- InSc₂Al₄N₇ in R3m, +2% biaxial strain in the (0001) plane, other dimensions held: evGW0@r2SCAN computed band gap 2.74 eV
- RuAgF₆ in P3̄1c: PBEsol+DMFT largest lasting moment of a d shell in the paramagnet 2.701 μB, largest instantaneous moment of a d shell 2.899 μB
- AgNi6Au in P4/mmm: PBEsol+DMFT largest lasting moment of a d shell in the paramagnet 0.422 μB, largest instantaneous moment of a d shell 1.024 μB, mass enhancement of the quasiparticles 2.676
- HfNb₃Si₂C₆ in P3m1: rSCAN density of states within about 0.4 eV of the Fermi level 0.369 states/eV per atom
- Zr₂Ta₃NbN₂ in P4mm, +1.6% biaxial strain in the (001) plane: HSE06 computed band gap 0.00 eV
- B6As5Sb in Cm, -2% biaxial strain in the (001) plane: HSE06 lattice constant a 17.46 Å, lattice constant b 3.359 Å, lattice constant c 5.973 Å, density 5.615 g/cm³, mean distance to the nearest neighbour 2.050 Å, shortest distance from As to its first shell of neighbours 2.008 Å
- ordered Ge₀.₅Si₀.₅C in R3m: r2SCAN+rVV10 energy of formation 0.62 eV/atom
- CdMnSi in P4/nmm: HSEsol density of states within about 0.4 eV of the Fermi level 0.277 states/eV per atom, largest spin moment on one atom 4.110 μB
- PtCo₂PdNi₄ in Pmmm: OFR2 (remark: doubtful: it includes the strain energy of another functional's geometry) energy of formation 0.00 eV/atom
- YV₂Ru₃ in P4/mmm, at 12 GPa: r²SCAN volume 14.6 Å³/atom
- trirutile-type Li₂TiF₆: PBEsol volume 10.6 Å³/atom; vs expt.: volume 10.64 Å³/atom (diffraction)
- InTe₂ in Pa3̄: r2SCAN+D3(BJ) energy of formation -0.18 eV/atom